Computed values

PET-OMat-S (machine-learned potential) gives CaNb2In4 in I4/mmm an enthalpy of formation of -0.13 eV per atom. N12 gives Ca3SiO in Pnma (+1% biaxial strain parallel to (010)) (remark: doubtful) a strain energy of 1.521 meV per atom and a mean in-plane normal stress in the tension-positive convention of 1.473 GPa. r2SCAN+D3(BJ) gives As2Se3 in P-3m1 a volume per atom of 23.2 Å^3/atom. In the lab, As2Se3 (P21/c) shows a volume of 25.62 Å³/atom (diffraction). HSE06 hybrid DFT gives AgCrP2S6 in P2/c (remark: not the ground state; doubtful: the step to a band edge, which was taken from another method's bands, may not hold here) a theoretical bandgap energy of 2.05 eV. Experimentally, it has an optical gap of 1.32 eV (300 K, absorption onset from transmission and reflection).